Compound	Space group	Functional	Result	observed
Rh₂S₃	R3̄, rhombohedral	HSE	calculated smallest direct gap 0.95 eV; calculated band-gap energy (incl. SOC) 0.73 eV; calculated lowest direct bandgap including spin-orbit interaction 0.92 eV	Rh2S3 (Pbcn): band gap = 0.8 eV (300 K, thermal activation)
PdMnNaO₄	Imma, orthorhombic	HSE	calculated smallest direct gap 2.45 eV	-
K2Zn2TeO6	C2/m	r²SCAN	calculated smallest direct gap 2.90 eV; calculated band-gap energy (incl. SOC) 2.85 eV	-
Sr₃Rb₃IO₈	R3̄m, rhombohedral	HSE	calculated smallest direct gap 1.79 eV; calculated band-gap energy (incl. SOC) 1.79 eV; calculated lowest direct bandgap including spin-orbit interaction 1.79 eV	-
CeCaO₂Te	I4mm, tetragonal	HSE	calculated smallest direct gap 1.14 eV; calculated band-gap energy (incl. SOC) 0.78 eV; calculated lowest direct bandgap including spin-orbit interaction 0.78 eV	-
α-AlO₂H	-	HSE	calculated smallest direct gap 7.63 eV; calculated band-gap energy (incl. SOC) 7.63 eV	-
Cs₅S₃	I4/m, tetragonal	HSE	calculated smallest direct gap 2.43 eV; calculated band-gap energy (incl. SOC) 2.42 eV	-
SrAlSbO5	C2/c	HSE	calculated smallest direct gap 4.83 eV; calculated band-gap energy (incl. SOC) 4.72 eV; calculated lowest direct bandgap including spin-orbit interaction 4.84 eV	-